Computed values

We ran DFT (PBE) on orthorhombic ordered Hf₀.₅Ti₀.₅Si₂ (F222, #22) and found that its volumetric mass density is 6.148 g/cc, its mean NN distance is 2.597 angstrom, its a-axis length is 4.935 angstrom, its lattice parameter b is 8.451 angstrom, its c lattice constant is 8.773 angstrom and its mean bond length between the Hf site and its 10 nearest neighbours is 2.755 angstrom. When monoclinic Ir1 Ni1 Pt2 Si4 (Pm, #6) is calculated with DFT (r2SCAN), the volumetric mass density is 11.09 g/cc, the mean NN distance is 2.368 angstrom, the a-axis length is 5.408 angstrom, the lattice parameter b is 3.514 angstrom, the c lattice constant is 5.938 angstrom and the cell angle beta (conventional cell) is 90.45 deg. When trigonal Ni1 Rh1 Ru2 (P3m1, #156) is calculated with DFT (PBE), the volumetric mass density is 11.39 g/cc, the mean NN distance is 2.588 angstrom, the a-axis length is 2.701 angstrom, the c lattice constant is 8.393 angstrom and the mean bond length between the Rh site and its 12 nearest neighbours is 2.672 angstrom. When rhombohedral Cr1 F12 Ir1 K6 (R3̄m, #166) is calculated with DFT (PBE), the volumetric mass density is 3.275 g/cc, the mean NN distance is 2.266 angstrom, the a-axis length is 6.322 angstrom, the c lattice constant is 31.06 angstrom and the mean bond length between the Ir site and its 6 nearest neighbours is 2.030 angstrom. When cubic CaZrO3 (Pm-3m) is calculated with DFT (r2SCAN), the volumetric mass density is 4.283 g/cc, the mean NN distance is 2.226 angstrom, the a-axis length is 4.112 angstrom and the mean bond length between the Zr site and its 6 nearest neighbours is 2.056 angstrom. As measured, it has a = 4.02 Å (diffraction). As measured, CaZrO3 (perovskite type, Pnma) has a density of 4.621 g/cm³ (X-ray cell volume). When rhombohedral ordered In₀.₅Ga₀.₅Bi (R3m, #160) is calculated with DFT (LDA), the volumetric mass density is 7.489 g/cc, the mean NN distance is 2.748 angstrom, the a-axis length is 4.549 angstrom, the c lattice constant is 22.36 angstrom and the mean bond length between the Bi site and its 4 nearest neighbours is 2.791 angstrom. When trigonal Hf1 Pt1 Se6 Sn1 (P3m1, #156) is calculated with PBE+D3(BJ), the volumetric mass density is 7.641 g/cc, the mean NN distance is 2.637 angstrom, the a-axis length is 3.765 angstrom, the c lattice constant is 17.11 angstrom and the mean bond length between the Sn site and its 6 nearest neighbours is 2.711 angstrom. When rhombohedral Al2 Mg1 O6 Ti1 (R3̄, #148) is calculated with DFT (PBEsol), the volumetric mass density is 3.717 g/cc, the mean NN distance is 1.874 angstrom, the a-axis length is 4.976 angstrom, the c lattice constant is 13.88 angstrom and the mean bond length between the Al site and its 3 nearest neighbours is 1.838 angstrom.